## RhCo7 (space group P-6m2)
PET-OMat-S (machine-learned potential) results
E_form: 0.02 eV/atom

## GaAsAl4N2P4 (space group Cm)
PBEsol results
lowest ω_opt(Γ) (< 0 if imaginary): 74.38 cm^-1

## LuAlB2O6 (space group R-3)
HSE06 results
calculated band gap: 7.76 eV

## LaC2 (space group Fm-3m)
MACE-MPA-0 (machine-learned potential) results
mean atomic volume: 17.5 Å³ per atom
measured: LaC2 (I4/mmm): volume 16.95 Å³/atom (diffraction)